{"compound": "NiPS", "space_group": "#14", "method": "MACE-MPA-0 (machine-learned potential)", "volume [Å³/atom]": 14.7, "measured": "NiPS (P213): volume 14.16 Å³/atom (diffraction)"}
{"compound": "MoPd2", "space_group": "#63", "method": "MACE-MPA-0 (machine-learned potential)", "volume [Å³/atom]": 15.4}
{"compound": "MgNiP", "space_group": "#129", "method": "MACE-MPA-0 (machine-learned potential)", "volume [Å³/atom]": 14.2}
{"compound": "Ge2BiTaO6", "space_group": "#1", "method": "rev-vdW-DF2", "remark": "doubtful: the cells may differ in a second way, such as a distortion that only some of them made, so their differences needn't come from the stated change", "volume [Å³/atom]": 16.7}
{"compound": "LiYS2", "space_group": "I41/amd", "method": "r2SCAN+rVV10", "volume [Å³/atom]": 20.3}
{"compound": "Zr3Pt2AuAl3", "space_group": "P-62m", "method": "r2SCAN+SOC", "volume [Å³/atom]": 18.0}
{"compound": "Ni6Cu2SnPb11", "space_group": "#6", "method": "HSE06", "volume [Å³/atom]": 21.4}
{"compound": "Mg5Bi", "space_group": "#155", "method": "r²SCAN", "volume [Å³/atom]": 23.9}
{"compound": "lanthanum diantimonide", "space_group": "#14", "method": "PBEsol", "volume [Å³/atom]": 29.3}
{"compound": "Ti2ZrRh3", "space_group": "#123", "method": "PBEsol", "volume [Å³/atom]": 15.3}
{"compound": "Bi4O7", "space_group": "#2", "method": "PBEsol", "volume [Å³/atom]": 15.4, "measured": "volume 15.47 Å³/atom (diffraction)"}
{"compound": "Ti2WCu", "space_group": "#123", "method": "EAM (force field)", "remark": "doubtful: it relaxed to a cell whose proportions differ from the given one's by over 8%", "volume [Å³/atom]": 15.8}
{"compound": "Co2PtNi2", "space_group": "I4/mmm", "method": "PET-OMat-S (machine-learned potential)", "volume [Å³/atom]": 11.9}
{"compound": "inverse Heusler Mn2CoSi", "space_group": "#216", "method": "PET-OMat-S (machine-learned potential)", "volume [Å³/atom]": 11.1}
{"compound": "Ta3V2C5", "space_group": "#139", "method": "PBEsol", "volume [Å³/atom]": 10.2}
{"compound": "Th2NAsO", "space_group": "P2/m", "method": "r²SCAN", "volume [Å³/atom]": 20.0}
{"compound": "Cu4Hg2Si2Te5S3", "space_group": "P1", "method": "PBEsol", "volume [Å³/atom]": 24.1}
{"compound": "Cd4HgSeTe4", "space_group": "#8", "method": "HSE06", "volume [Å³/atom]": 34.0}
{"compound": "Ag4SiCO6", "space_group": "#6", "method": "vdW-DF2", "volume [Å³/atom]": 13.9}
{"compound": "YMoN3", "space_group": "#15", "method": "PET-MAD-S 1.6 (machine-learned potential)", "volume [Å³/atom]": 15.0}
{"compound": "MgCuAs", "space_group": "P63mc", "method": "r2SCAN+rVV10", "volume [Å³/atom]": 16.2, "measured": "MgCuAs (P4/nmm): volume 16.31 Å³/atom (diffraction)"}
{"compound": "La2Sc4Ge3O2", "space_group": "#139", "method": "r²SCAN", "volume [Å³/atom]": 20.2}
{"compound": "Hg3Zn2S5", "space_group": "#8", "method": "r²SCAN", "volume [Å³/atom]": 23.2}
{"compound": "Sc6PtSeS", "space_group": "#174", "method": "HSE06", "volume [Å³/atom]": 19.7}
{"compound": "B2 RhAl", "space_group": "Pm-3m", "method": "SCAN", "volume [Å³/atom]": 13.0}
{"compound": "SrRh2Sn2", "space_group": "#129", "method": "PBEsol", "volume [Å³/atom]": 21.7}
{"compound": "Pt2SnGeSe2", "space_group": "P21", "method": "HSE06", "volume [Å³/atom]": 19.5}
{"compound": "Ti2TaGe", "space_group": "#123", "method": "r²SCAN", "volume [Å³/atom]": 16.3}
{"compound": "YCu4", "space_group": "#139", "method": "PET-OMAD-S (machine-learned potential)", "volume [Å³/atom]": 14.9}
{"compound": "YCuOSe", "space_group": "P4/nmm", "method": "r2SCAN+D3(BJ)-ATM", "volume [Å³/atom]": 16.2}
{"compound": "strontium zirconate", "space_group": "#26", "method": "r²SCAN", "volume [Å³/atom]": 14.0, "measured": "SrZrO3 (Pnma): volume 13.79 Å³/atom (diffraction)"}
{"compound": "Zn2GaPN4", "space_group": "#31", "method": "PBEsol", "volume [Å³/atom]": 10.6}